Ta3Ni3BP2 (space group P-62m)
functional: r²SCAN
volume: 12.2 Å³ per atom

Ni₂PdSe₂ (space group I4/mmm)
functional: r²SCAN
volume: 15.6 Å³ per atom

ScSeF (space group I4/m)
functional: r²SCAN
volume: 19.0 Å³ per atom

La₂Se₂S (space group Pnma)
functional: HSE06
volume: 27.2 Å³ per atom

Li4Ni3AlO8 (space group C2/m)
functional: r²SCAN
volume: 8.2 Å³ per atom

BaAu(CN)₃ (space group P4/nmm)
functional: r²SCAN
volume: 18.8 Å³ per atom

ordered Cs₀.₆Rb₀.₄Br₀.₄Cl₀.₆ (space group I4/mmm)
functional: r²SCAN+rVV10
volume: 41.0 Å³ per atom

TiO₂ (space group P6₂22)
functional: HSE06
volume: 19.5 Å³ per atom
experiment: TiO2 (P42/mnm): volume 10.38 Å³/atom (diffraction)

Mn₂O₃(OH) (space group P2₁/m)
functional: r²SCAN+U
volume: 9.4 Å³ per atom

OsReBr₆ (space group P3̄1m)
functional: r²SCAN
volume: 29.7 Å³ per atom

Cu2CoO3 (space group Pmmn)
functional: r²SCAN+U+rVV10
volume: 9.9 Å³ per atom
experiment: volume 9.98 Å³/atom (diffraction)

SbI (space group C2/m)
functional: rev-vdW-DF2
volume: 38.2 Å³ per atom

CsCdP (space group P-6m2)
functional: r²SCAN
volume: 32.7 Å³ per atom

Cs₄PdAu₄ (space group I4/mmm)
functional: PBE
volume: 39.2 Å³ per atom

ScNi2Si (space group P63/mmc)
functional: r²SCAN
volume: 13.6 Å³ per atom

shandite-type Pd₃Pb₂Se₂
functional: r²SCAN
volume: 21.7 Å³ per atom